Calculated properties

delta-Al3Ni2 (P-3m1), (0001) surface, 14.7 Å film
functional: DFT-PBE
γ_surf: 1.70 J/m^2

LaRu₂P₂(101) slab (I4/mmm), 11.4 Å film
functional: PW91
remark: doubtful: it includes the strain energy of another functional's geometry
γ_surf: 1.49 J/m^2

cubic diamond (carbon), (111) surface plane, 16.5 Å film, hydrogen-capped
functional: HSE06@PBE
VBM depth below vacuum: 3.97 eV

Ga₃Al₃As₅Sb (P3m1), Ge-for-Ga substitution (Ge(Ga)) (site 3 of 3), 11.1% Ge
functional: HSEsol
remark: doubtful
total spin magnetic moment of the cell: 0.489 μB
largest on-site spin moment: 0.051 μB

CsAlS₂ (C2/c)
functional: rev-vdW-DF2
electron effective mass: 0.32 m0

Cd₅Zn₅S₂Te₈ (P1)
functional: DFT-PBEsol
computed largest Eg near the Fermi energy: 0.264 eV
computed HOMO-LUMO energy gap ΔEHL: 0.264 eV

magnesium telluride(10-10) slab (P6₃mc), 7.9 Å film
functional: PBE+D3
computed lowest direct bandgap: 2.076 eV
lab value: bulk MgTe (F-43m): band gap = 3.5 eV (quoted in the Experimental column of Table 1)

ZnLa₂TiO₆ (R-3), neutral O monovacancy (V(O)), 30-atom cell
functional: DFT-HSE06
computed largest Eg near the Fermi energy: 2.288 eV
computed HOMO-LUMO energy gap ΔEHL: 2.288 eV
lab value: undoped ZnLa2TiO6 (P21/c): band gap = 3.9 eV (powder, diffuse reflectance)

Ti₂NbN₃ (Immm)
functional: MACE-MPA-0 (machine-learned potential)
remark: without LO-TO splitting
ω_max(Γ): 522 cm⁻¹

GaAl₂N₃ (P3m1), under +2% of biaxial strain in the (0001) plane ({111} on the underlying cubic axes)
functional: HSE06@PBE
computed largest Eg near the Fermi energy: 3.941 eV
computed HOMO-LUMO energy gap ΔEHL: 3.941 eV
lab value: GaAl2N3 (alloy, P63mc): band gap = 4.87 eV (film, optical transmittance and reflectance)

SnGe₄Si(11-20) slab (P3m1), 4.1 Å film, hydrogen-capped
functional: DFT-PBE
electron affinity χ: 3.25 eV

CoNiSi4 (P4/mmm), neutral Si-on-Ni antisite, 24-atom cell, from the pure elements
functional: RPBE
remark: doubtful: it includes the strain energy of another functional's geometry
formation energy E_f: 3.27 eV

Sc₂Y(11-20) slab (R-3m), 8.4 Å film
functional: DFT-PBEsol
WF: 3.09 eV

Ge₂STe(010) slab (Cm), 16.1 Å film
functional: SevenNet-0 (machine-learned potential)
γ_surf: 0.18 J/m^2

Fe₂CoNi(110) slab (Pmmm), 4.0 Å film
functional: MACE-MPA-0 (machine-learned potential)
γ_surf: 1.97 J/m^2

MoFe2B4 (Immm), Re substituting for Mo, 1 in 5
functional: DFT-PBEsol
energy of substitution: 1.19 eV

Tl2Ti2AsPSe10 (Cm)
functional: AM05
directionally averaged hole effective mass (harmonic mean): 1.026 m0
mixing enthalpy with respect to P-1 TlTiPSe₅ and P-1 TlTiAsSe₅: 0.406 meV per atom

Ni (Fm-3m), (001) surface, 8.7 Å film
functional: DFT-PBEsol
remark: doubtful
net magnetic moment μ: 0.64 Bohr magnetons per atom

Si₂GeSn (R3m)
functional: DFT (LDA)
remark: doubtful
density of states within about 0.2 eV of the Fermi energy: 0.057 states/eV per atom

TiMo₂ (Fmmm)
functional: PET-OMat-S (machine-learned potential)
heat of formation: -0.07 eV/atom

HfZrH₄ (C2/m), neutral antisite Hf on the Zr sublattice (Hf(Zr)), 24-atom cell, from the pure elements
functional: RPBE
remark: doubtful: it includes the strain energy of another functional's geometry
formation energy E_f: 0.29 eV

CuPt-ordered Ga₂AsSb(11-20) slab (R3m), 6.3 Å film
functional: DFT (LDA)
remark: doubtful: it includes the strain energy of another functional's geometry
γ_surf: 0.70 J/m^2

Sb₂STe₂ (R3m), atomically thin sheet, 2 layers
functional: DFT (LDA)
computed lowest direct bandgap: 0.331 eV

Ca₂PI (R-3m)
functional: AM05
computed bandgap energy: 1.72 eV

Ti2Si3C5 (R3m)
functional: PET-MAD-S 1.6+D3(BJ) (machine-learned potential)
bulk modulus K: 189 GPa

Al5PAs3Sb (Imm2)
functional: DFT-PBE
lattice constant a: 4.093 Å
length of lattice vector b: 4.094 Å
unit-cell edge length c: 28.89 Å
theoretical density: 3.516 g/cc
mean nearest-neighbour (NN) spacing: 2.486 Å
shortest interatomic contact: 2.430 Å

WSiC2 (R3m), (11-20) surface, 9.3 Å film
functional: DFT-PBE
WF: 4.65 eV

HfZrSe₂Te₂ (P2/m), neutral Te monovacancy (V(Te)), 24-atom cell
functional: DFT-PBEsol
average nearest-neighbor outward relaxation at the defect site: 0.325 Å
largest host-atom relaxation distance: 0.350 Å

TaW(100) slab (Cmmm), 11.2 Å film
functional: DFT-PBEsol
mean nearest-neighbour (NN) spacing: 2.696 Å
extent of the slab's atomic coordinates along the surface normal: 9.490 Å
shortest interatomic contact: 2.624 Å

Na4SiGeO6 (Cm)
functional: DFT-PBE
directionally averaged hole effective mass (harmonic mean): 3.965 m0
shear modulus (VRH average): 30.90 GPa
E_VRH: 78.57 GPa
highest Gamma-point phonon wavenumber of the calculated cell: 967.7 cm⁻¹
mixing enthalpy with respect to Cmc21 Na₂SiO₃ and Cmc21 Na₂GeO₃: 3.13 meV per atom
Voigt-Reuss-Hill Poisson ratio ν_VRH: 0.271

In₃P₂Sb(100) slab (I-4m2), 6.5 Å film
functional: DFT-PBEsol
electron affinity χ: 4.63 eV

YSc₅N₆ (C2/m)
functional: DFT-PBE
bulk modulus K: 188 GPa